Simulation summary

Within DD-r2SCANH, monoclinic ScNa₂SbTe₄ in P2/m, #10 is found to have a theoretical direct gap E_g,dir of 1.670 eV.

Within r2SCAN-L, Pb3CdSe4 in P4/mmm (+1% biaxial strain in the (100) plane) is found to have a theoretical direct gap E_g,dir of 0.662 eV.

Within DFT (PBEsol), tetragonal AlGa₄P₅ in I4̄m2, #119 (at 3 gigapascals) is found to have a theoretical direct gap E_g,dir of 1.383 eV.

TeSe2 in P21 was studied in HSE12s, where its theoretical direct gap E_g,dir equals 1.688 eV.

Within MS-B86bl, tetragonal SiGe in P4̄m2, #115 is found to have a theoretical direct gap E_g,dir of 0.764 eV.

Within hybrid DFT (HSE06), SrMoO4 in I4/mcm is found to have a theoretical direct gap E_g,dir of 4.265 eV.

BaRhO6Cl in P312 was studied in B1WC, where its theoretical direct gap E_g,dir equals 2.337 eV.

Within B3PW91, InGa3P2Sb2 in Cmm2 (+3% uniaxial strain along [100]) is found to have a theoretical direct gap E_g,dir of 0.865 eV.

monoclinic Mg₆S₃SeTe₂ in Cm, #8 was studied in DFT-LDA, where its theoretical direct gap E_g,dir equals 1.700 eV.

In experiments on BiSBr (Pnma), the smallest direct gap is 2.25 eV (nanostructure, optical absorption). demicheleite-(Br) (BiSBr) in Pnma, #62 was studied in rev-vdW-DF2, where its theoretical direct gap E_g,dir equals 1.878 eV.

Within WC, monoclinic Nb₂Mg₃O₈ in C2/m, #12 (uniaxially strained by -2% along [100]) is found to have a theoretical direct gap E_g,dir of 4.458 eV.

monoclinic PbMg₃SrN₄ in Cm, #8 (uniaxially strained by +3% along [001]) was studied in hybrid DFT (HSE06), where its theoretical direct gap E_g,dir equals 1.367 eV.

rhombohedral Hg₃Cd₄S₆Se in R3m, #160 was studied in hybrid DFT (HSE06), where its theoretical direct gap E_g,dir equals 0.937 eV.

beta-Li3N in P63/mmc was studied in HLE16, where its theoretical direct gap E_g,dir equals 3.066 eV.

Within M06-SX, tetragonal Mg₂Sn₂PbTe₅ in I4mm, #107 (uniaxial [110] strain of +3%, laterally clamped) is found to have a theoretical direct gap E_g,dir of 1.048 eV.

Within hybrid DFT (HSE06), M'-TaLuO₄ in P2/c, #13 (+1.5% biaxial strain parallel to (010), zero out-of-plane strain) is found to have a theoretical direct gap E_g,dir of 6.012 eV and a median photon energy of the optical transitions of 10.43 eV.

tetragonal Zn₃CdTe₄ in P4̄m2, #115 was studied in hybrid DFT (HSE06), where its theoretical direct gap E_g,dir equals 2.103 eV.

tetragonal CH₄N₂Se in P4̄2₁m, #113 ((001) biaxial strain, ε = +2%) was studied in DD-r2SCANH, where its theoretical direct gap E_g,dir equals 6.607 eV.

Within N12-SX, orthorhombic ZnPb₂S₂Se in Cmc2₁, #36 (-1.5% biaxial strain parallel to (001), zero out-of-plane strain) is found to have a theoretical direct gap E_g,dir of 2.239 eV.

Within DFT-LDA, monoclinic C₂₂H₁₄N₂ in P2₁/c, #14 is found to have a theoretical direct gap E_g,dir of 2.189 eV.

rhombohedral CoCl₃ in R3̄, #148 was studied in r2SCAN+rVV10 (remark: doubtful: two programs disagree under rev-vdW-DF2), where its theoretical direct gap E_g,dir equals 1.724 eV.

C14H8N2 in P21 (at 1.5 GPa) was studied in HSE06+D3(BJ) (remark: doubtful: the cell isn't fully relaxed), where its theoretical direct gap E_g,dir equals 3.398 eV and its harmonic mean of the directional hole effective masses equals 2.134 m_e.

triclinic C₃H₆Cl₆Si₃ in P1̄, #2 was studied in r2SCAN+D3(BJ)-ATM, where its theoretical direct gap E_g,dir equals 5.953 eV.

Within DD-r2SCANH, triclinic C₁₂H₁₀Cl₂ZnN₂O₄ in P1̄, #2 (lattice fixed to that of C₁₂H₁₀Cl₂HgN₂O₄) is found to have a theoretical direct gap E_g,dir of 5.806 eV.

monoclinic SnCdPb₆S₈ in P2/m, #10 was studied in hybrid DFT (HSE06), where its theoretical direct gap E_g,dir equals 0.532 eV.

In the lab, Ar (solid, Fm-3m) at ambient pressure shows a band gap of 14.16 eV. Ar in Fm-3m (at 4 GPa) was studied in r2SCAN+rVV10, where its theoretical direct gap E_g,dir equals 10.12 eV.

Cu2B2S3Se in Pc (+3% uniaxial strain along [100]) was studied in hybrid DFT (HSE06), where its theoretical direct gap E_g,dir equals 2.683 eV and its median photon energy of the optical transitions equals 6.614 eV.

SrCdSSe in R3m was studied in B1WC, where its theoretical direct gap E_g,dir equals 2.769 eV.

orthorhombic HgAuCsS₂ in Cmme, #67 was studied in DFT (r2SCAN), where its theoretical direct gap E_g,dir equals 2.093 eV.

GaBN2 in R3m was studied in WC, where its theoretical direct gap E_g,dir equals 3.393 eV.

Within DSH, monoclinic Cu₄Mg₂SiGeS₆Se₂ in Cm, #8 (at 5 gigapascals) is found to have a theoretical direct gap E_g,dir of 2.801 eV.

Measurements on CaS (NaCl structure, Fm-3m) find a smallest direct gap of 5.34 eV (2 K, at X). CaS in P63/mmc was studied in hybrid DFT (HSE06), where its theoretical direct gap E_g,dir equals 4.029 eV.